DFT results

In$_2$MgS$_2$Se$_2$ (space group R-3m, #166) | DFT-HSE06 | computed band gap: 2.13 eV
CdIn$_4$SSb$_4$ (space group Cm, #8) | r2SCAN+rVV10 | volume: 32.7 Å³/atom
Al15Sn8MoO32 (space group P1) | DFT-r2SCAN | volume: 14.3 Å³/atom
BMgNaO$_3$ (space group C2/c, #15) | DFT-r2SCAN | volume: 9.9 Å³/atom [measured: volume = 10.02 Å³/atom (295 K, diffraction)]